DFT results

Within vdW-DF-cx, C46H54Si2 (P-1, #2) (pressurized to 2 GPa) is found to have a mean electron mass of 2.90 m_e.
Within DFT-PBEsol, Ti2Mo2C3N (R-3m, #166) is found to have an energy of formation of -0.74 eV/atom.
Mg6Se5S (P-62m, #189) was studied in DFT-r2SCAN, where its density equals 3.968 g/cm³, its mean distance to the nearest neighbour equals 2.678 Å, its lattice constant a equals 6.597 Å, its lattice constant c equals 6.359 Å and its mean distance from the Mg site to its 6 nearest neighbours equals 2.714 Å.
C5FeO5 (C2/c) (at 8 GPa) was studied in HSE06+D3, where its lattice constant a equals 10.69 Å, its lattice constant b equals 6.132 Å, its lattice constant c equals 8.371 Å, its density equals 2.517 g/cm³, its mean distance to the nearest neighbour equals 1.196 Å and its shortest distance from Fe to its first shell of neighbours equals 1.749 Å. Measurements on C5FeO5 (C2/c) find a = 11.71, b = 6.8, c = 9.28 Å (X-ray diffraction, on the paper's own axes).